- Ba22O39Rb2Si8 (No. 10): r2SCAN formation energy per atom -3.1 eV/atom
- KCaReO5 (potassium calcium rhenium oxide) (No. 63): r2SCAN formation energy per atom -2.3 eV/atom
- AgNbO4 (silver niobium oxide) (No. 2): r2SCAN formation energy per atom -1.6 eV/atom
- Li2ZnZrO4 (lithium zinc zirconium oxide) (No. 119): r2SCAN formation energy per atom -2.6 eV/atom
- Ag23RhSnSb7O32 (C2): r2SCAN formation energy per atom -0.8 eV/atom
- Ti-Re-Ga compound TiRe24Ga4 (No. 217): r2SCAN formation energy per atom 0.0 eV/atom
- Al2Hg2Ni6Pd2Zn5 (No. 65): r2SCAN formation energy per atom -0.4 eV/atom
- F6KNaRbTl (No. 2): r2SCAN formation energy per atom -2.6 eV/atom
- CuGePSe (No. 160): r2SCAN formation energy per atom -0.2 eV/atom
- Cu8F48GdLiSb6 (No. 225): r2SCAN formation energy per atom -2.3 eV/atom
- Er3Cu3AlSi2 (erbium copper aluminum silicide) (No. 36): r2SCAN formation energy per atom -0.6 eV/atom
- AgMgAlS3 (silver magnesium aluminum sulfide) (No. 9): r2SCAN+rVV10 formation energy per atom -1.1 eV/atom
- Se5Te (No. 5): r2SCAN+rVV10 formation energy per atom 0.0 eV/atom
- Sc-Co-Al compound Sc3Co2Al (No. 227): r2SCAN formation energy per atom -0.3 eV/atom
- KPb7Mo8O32 (P-4): r2SCAN formation energy per atom -2.0 eV/atom
- Sr-Co-Al compound SrCoAl4 (No. 63): r2SCAN formation energy per atom -0.2 eV/atom
- Al3TeSeS (P1): HSEsol formation energy per atom -0.8 eV/atom
- La2S10SrY9Zn2 (No. 129): r2SCAN formation energy per atom -2.0 eV/atom
- Zn5In4Ga4S17 (zinc indium gallium sulfide) (No. 82): r2SCAN+rVV10 formation energy per atom -0.8 eV/atom
- Cr2V4N7 (chromium vanadium nitride) (No. 187): r2SCAN formation energy per atom -1.0 eV/atom
- Ni-Pt compound NiPt (No. 156): r2SCAN formation energy per atom -0.1 eV/atom; vs expt.: NiPt (P4/mmm): formation enthalpy = -19 kJ/mol (298 K, calorimetry)
- V2W4O17 (C2/m): r2SCAN formation energy per atom -2.2 eV/atom
- Mn5FeCr6N12 (manganese iron chromium nitride) (No. 99): r2SCAN formation energy per atom -0.7 eV/atom
- ZnIBr (Pmmn): rev-vdW-DF2 formation energy per atom -0.7 eV/atom